Computed values

At the r2SCAN+rVV10 level, Si2SbTe2Se (Pm) (lattice parameters set to Ge2SbTe2Se values) shows a near-Fermi-level density of states (DOS, window half-width ≈ 0.4 eV) of 0.219 states/eV per atom.

At the DFT-LDA level, C10H4Br4N2 (Cc) shows a m_h* (harmonic average over directions) of 5.325 m₀.

At the HSE06 hybrid DFT level, Zr2Mo3Ni (R-3m) shows a calculated electronic band gap of 0.00 eV.

According to r2SCAN+D3(BJ), TiNb3S4Se4 (P3m1) (under an applied pressure of 4.5 GPa) has a relative volume change of -7.998 %.

According to HSE06 hybrid DFT, CaF2 (Fm-3m) ([111] axis strained uniaxially by -1%) has an effective mass of electrons of 0.55 m₀.

At the MS1 level, Na2MoF6 (P-31m) (+1.5% equibiaxial strain in (10-10)) shows a max. atomic spin moment m_s of 1.713 μB.

According to OFR2, FeBr4 (I-42m) has a near-Fermi-level density of states (DOS, window half-width ≈ 0.2 eV) of 0.876 states/eV per atom, a spin polarization near E_F of 98.84 % and a max. atomic spin moment m_s of 3.307 μB.

At the PET-OMat-S (machine-learned potential) level, HfPdPb (Pnma) shows an enthalpy of formation of -0.23 eV per atom.

At the MACE-MPA-0 (machine-learned potential) level, Mg2GeO4 (I4/mmm) (remark: without LO-TO splitting) shows a maximum zone-center phonon frequency (no LO-TO splitting) of 757 cm⁻¹. In the lab, Mg2GeO4 (Fd-3m) shows a highest zone-centre phonon of 777 cm⁻¹ (powder, Raman).

According to r2SCAN meta-GGA, NaBiW2O8 (C2/m) has an effective mass of electrons of 1.35 m₀.

According to MACE-MPA-0 (machine-learned potential), BaSrIrMg (R3m) (-2.4% biaxial strain in the (0001) plane) has a strain energy per atom of 10.89 meV per atom and a ⟨σ_∥⟩ (tension positive) of -2.051 GPa.

According to r2SCAN+rVV10, Pb4H8N2S2 (C2/c) has a m_h* (harmonic average over directions) of 0.638 m₀, a Voigt–Reuss–Hill shear modulus of 6.09 GPa, a Young's modulus (Voigt–Reuss–Hill average) of 16.02 GPa and a ν_H of 0.314.

At the DFT (PBEsol) level, HfZr2N3 (P2_1/m) shows an enthalpy of formation of -1.92 eV per atom.

According to r2SCAN meta-GGA, CaNb2O6 (C2/m) (remark: doubtful) has a m_h* (harmonic average over directions) of 1.497 m₀.

At the DFT (PBEsol) level, SrPb2SnTe3S (Pm) shows an enthalpy of formation of -0.70 eV per atom.

According to r2SCAN meta-GGA, NiPt3 (P4/nmm) (remark: doubtful: it includes the strain energy of another functional's geometry) has an enthalpy of formation of -0.02 eV per atom.

At the r2SCAN meta-GGA level, Fe7Mn (Pmmm) shows a longitudinal acoustic velocity (polycrystalline average) of 5.649 km/s, a speed of sound (shear waves, polycrystal) of 2.952 km/s and a Debye temperature Θ_D from the average sound velocity of 427.7 K.

At the mBEEF level, Au3Ni4 (C2/m) shows a net spin moment of 0.47 μB per atom.

At the B1WC level, MgCd6Te7 (R3m) shows a calculated direct band gap of 1.571 eV.

At the DFT (PBEsol) level, Y3ZnN (P4/mmm) (remark: without LO-TO splitting) shows a maximum zone-center phonon frequency (no LO-TO splitting) of 338 cm⁻¹.

At the PBEsol+DMFT level, Fe4Pd3 (I4/mmm) shows a calculated electronic band gap of 0.00 eV.

At the PBEsol+DMFT level, TaCo (P4/nmm) shows a maximum long-time d-shell magnetic moment in the paramagnetic phase of 0.645 μB, a largest instantaneous d-shell magnetic moment of 1.533 μB and a quasiparticle mass renormalisation of 2.074.

According to DFT-LDA, La2MnPt3As4 (P-4m2) (spin-unpolarized) has a near-Fermi-level density of states (DOS, window half-width ≈ 0.4 eV) of 0.706 states/eV per atom.

At the DFT (PBEsol) level, CoAgCu2Al6 (P3m1) shows a volume per atom of 14.8 Å3/atom.